Calculated properties

Task: estimate the r²SCAN+rVV10 result for K3Ag2SnCl9 (P-3m1).
Answer: imaginary part of the interband dielectric function at 0.5 eV 0.76, imaginary part of the interband dielectric function at 0.75 eV 0.80, imaginary part of the interband dielectric function at 1 eV 0.87, imaginary part of the interband dielectric function at 1.25 eV 1.0, imaginary part of the interband dielectric function at 1.5 eV 1.4 and imaginary part of the interband dielectric function at 2 eV 1.3

Task: estimate the r²SCAN result for Zr2AuIn (No. 47).
Answer: D(EF) with spin-orbit interaction 0.53 per eV per atom

Task: estimate the r²SCAN result for TiCrRhZn (No. 216).
Answer: ωp 1.63 eV, root mean square (RMS) electron velocity on the Fermi surface 5.12 ×10⁵ m/s, ρ0λ product 97.0 ×10⁻¹⁶ Ω m² and current spin polarization 100 %

Task: estimate the r²SCAN+U+rVV10 shifted to the HSE06 gap result for Fe2H2Br7 (No. 1).
Answer: calculated absorption threshold measured from the band-gap energy 0.13 eV, direct absorption onset at α = 10 μm⁻¹ 3.08 eV, absorption coefficient at 589 nm from direct transitions 0.00 per μm and ideal solar cell efficiency η (thickness L = 0.5 μm, direct absorption) 11.7 %

Task: estimate the r²SCAN result for Na3Sc2NpS6 (No. 12).
Answer: CBM effective mass 0.83 m_e

Q: What does r²SCAN give for Sr2YRhO6 (P21/c)?
A: The slope of ln(magnetic moment) vs. ln(volume) is 0.08 and the incompressibility K is 148 GPa.

Q: What does r²SCAN give for In12Sn3Bi (P4/mmm)?
A: The minimum In–Bi interatomic distance is 3.16 Å, the nearest-neighbour In–In distance is 3.16 Å and the minimum In–Sn interatomic distance is 3.16 Å.

Task: estimate the r²SCAN result for Ni5RuRh4 (No. 12).
Answer: magnetization M 0.7 μ_B/atom

Task: estimate the r²SCAN result for Cr2Cu3Sb4 (No. 194).
Answer: minimum Cr–Sb interatomic distance 2.61 Å, nearest-neighbour Cr–Cr distance 2.65 Å and nearest-neighbour Cu–Cu distance 2.65 Å

Q: What does r²SCAN + SOC give for CsLi2Br3 (Immm)?
A: The energy separation of the spin-split valence bands is 0.00 meV, the linear spin-splitting coefficient for holes is 0.00 eV Å, the spin-splitting energy ΔE (CB) is 0.00 meV and the conduction-band spin-splitting coefficient α is 0.00 eV Å.

Task: estimate the r²SCAN result for YPdIn2 (Cmcm).
Answer: real part of the dielectric constant at a wavelength of 633 nm -3.2 and ε2 at 633 nm 19

Task: estimate the r²SCAN+rVV10 result for KHg2InSe4 (No. 23).
Answer: calculated Eg 1.5 eV

Task: estimate the r²SCAN result for Sr2La2MgRu3O12 (No. 1).
Answer: volume 12 A^3/atom

Q: What does r²SCAN+U give for NaNi2O4 (No. 7)?
A: The formation energy is -1.1 eV atom⁻¹.

Q: What does r²SCAN give for CsH2AsO4 (No. 43)?
A: The volume is 16 A^3/atom.
When it is measured, the volume is 15.72 Å³/atom (diffraction).

Q: What does r²SCAN+U+rVV10 give for CrRhCl6 (C2)?
A: The saturation magnetic polarisation Js is 0.20 T.